C<sub>2</sub>H<sub>4</sub>N<sub>2</sub>NiO<sub>4</sub> (space group P2<sub>1</sub>/c) by rVV10 (remark: not the ground state) -> average volume per atom 10 Å³/atom
C<sub>10</sub>H<sub>4</sub>N<sub>2</sub>S<sub>2</sub> (space group P2<sub>1</sub>/c), +3% biaxial strain in the (010) plane by PET-OMat-S+D3(BJ) (machine-learned potential) -> average volume per atom 13 Å³/atom [experiment: unstrained C10H4N2S2 (P21/c): volume 12.86 Å³/atom (293 K, diffraction)]
Mg3Si2GeP6 (space group C2) by PBEsol -> average volume per atom 21 Å³/atom
ordered In<sub>0.6</sub>Al<sub>0.4</sub>P (space group C2/m), +1.2% biaxial strain in the (001) plane by r²SCAN -> average volume per atom 19 Å³/atom
Au<sub>3</sub>AgSn<sub>3</sub> (space group Cm), -0.5% biaxial strain in the (100) plane by TM -> average volume per atom 21 Å³/atom
SrFe<sub>2</sub>S<sub>6</sub> (space group P-31m) by r²SCAN -> average volume per atom 21 Å³/atom
SrIrCo (space group Imma) by r²SCAN -> average volume per atom 19 Å³/atom
Ga<sub>2</sub>Al<sub>4</sub>P<sub>5</sub>As (space group Cm), +1% biaxial strain in the (001) plane by PET-OMAD-S+D3(BJ) (machine-learned potential) -> average volume per atom 20 Å³/atom
rock-salt cobalt(II) oxide (space group Fm-3m), +1.6% biaxial strain in the (110) plane by SOGGA (remark: not the ground state) -> average volume per atom 9 Å³/atom [experiment: unstrained CoO (Fm-3m): volume 9.68 Å³/atom (diffraction)]
CsLaSTe (space group R3m), -1.2% biaxial strain in the (0001) plane by PBEsol -> average volume per atom 36 Å³/atom
NbMo8 (space group I4/mmm), +1% biaxial strain in the (001) plane by r²SCAN -> average volume per atom 16 Å³/atom
Ti<sub>5</sub>Cd<sub>3</sub> (space group Cmmm) by r²SCAN+SOC -> average volume per atom 18 Å³/atom
xenon (Xe) (space group Fm-3m) by rVV10 -> average volume per atom 54 Å³/atom
VSn<sub>2</sub>S<sub>2</sub>Se<sub>4</sub> (space group C2/m) by r²SCAN+rVV10 -> average volume per atom 24 Å³/atom
CaAu2Si2 (space group I4/mmm) by PBEsol -> average volume per atom 19 Å³/atom [experiment: volume 18.70 Å³/atom (diffraction)]
Ga<sub>2</sub>BPAs<sub>2</sub> (space group Imm2), +1% biaxial strain in the (001) plane by HSE06 -> average volume per atom 19 Å³/atom